DFT results

Compound; Space group; System; Theory; Remark; Calculated least direct gap [eV]; experiment
BaZnP2O7; P-1; -; r²SCAN0; -; 7.76; -
cubic CsSnCl3; Pm-3m; on the r2SCAN+rVV10 structure; QSGW with the vertex; -; 2.27; band gap = 2.83 eV (cubic perovskite, powder, 300 K, UV-visible diffuse reflectance)
chalcopyrite lithium gallium ditelluride; -; -; HSEsol; -; 2.64; band gap = 2.41 eV (chalcopyrite, single crystal, 298 K)
BaTe4O9; C2/c; -; B3LYP; -; 4.91; -
Pb3BiV3O12; Cc; at the r2SCAN geometry; LC-ωPBE; -; 8.86; -
vacancy-ordered double perovskite rubidium hexabromotellurate(IV); -; -; r²SCAN0; -; 3.63; -
cubic caesium lead chloride; -; -; r²SCAN0; -; 3.67; -
chromium dichloride; Pnnm; -; HSE06 hybrid DFT; -; 3.93; -
chalcopyrite cadmium germanium diphosphide; -; at the r2SCAN geometry; an optimally tuned hybrid with spin-orbit coupling; -; 1.57; band gap = 1.72 eV
tetragonal bismuthyl iodide; P4/nmm; -; optB86b-vdW; -; 1.79; smallest direct gap = 1.94 eV (298 K, optical absorption)
orthorhombic dicadmium stannate; -; at the r2SCAN geometry; B3LYP; -; 2.41; -
Pr2Te4O11; C2/c; -; r²SCAN0; 4f levels left out; 5.97; -
tetragonal potassium tetrahydridoborate; -; -; HSE06+D3; -; 7.37; -
wurtz-stannite CZSiS; -; -; HSE06 hybrid DFT; -; 2.64; smallest direct gap = 3.32 eV (wurtz-stannite, 300 K)
CaCl2-type calcium dibromide; Pnnm; -; PBE0; -; 6.57; -
carlinite (dithallium sulfide); -; after r2SCAN+rVV10 structural relaxation; B3LYP; -; 1.97; band gap = 1.12 eV (anti-CdI2-type superstructure, optical absorption)
orpiment (As2S3); P21/c; -; HSE06 hybrid DFT; -; 3.23; As2S3 (phase not stated): smallest direct gap = 2.9 eV (single crystal, optical absorption and reflectivity)
half-Heusler titanium cobalt antimonide; F-43m; -; r²SCANh; -; 2.48; -
Cs2AgF4; Cmce; -; r²SCAN+D3; -; 1.23; -
tetragonal yttrium(III) phosphate; -; at the r2SCAN geometry; G0W0 from r²SCAN; -; 9.29; optical gap = 8.55 eV (powder, 7 K, exciton peak in VUV luminescence excitation spectrum)
antifluorite disodium telluride; -; after r2SCAN+rVV10 structural relaxation; DD-r²SCANH with spin-orbit coupling; -; 3.66; -
barium manganese arsenide; I4/mmm; -; r²SCAN0; -; 2.27; -
cubic trizirconium tetranitride; -; at the r2SCAN geometry; HISS; -; 2.06; band gap = 1.6 eV (cubic (c-Zr3N4))
Bi2O2Se; I4/mmm; -; PBE0; -; 2.82; -
γ-caesium lead iodide; Pnma; -; r²SCANh; -; 2.53; -
Cs3As; P63cm; -; optB86b-vdW; -; 0.09; -
caesium antimony iodide; P-3m1; -; HSE06 hybrid DFT; -; 2.00; -
YbVO4; I41/amd; -; r²SCAN0; -; 5.68; band gap = 3.79 eV (optical absorption)
dineodymium tritelluride; Pnma; after r2SCAN+rVV10 structural relaxation; DD-RSH-CAM; 4f levels left out; 0.34; Nd2Te3 (Th3P4 type, I-43d): band gap = 0.6 eV
bismuth tellurium iodide; P3m1; -; DFT-LDA; -; 1.02; BiTeI (P-3m1): band gap = 0.38 eV
iridium(IV) selenide; Pnma; -; B3LYP; -; 1.51; -
Cs2ZnSn3Se8; P212121; -; HSE06+D3; -; 1.96; band gap = 2.12 eV (orthorhombic)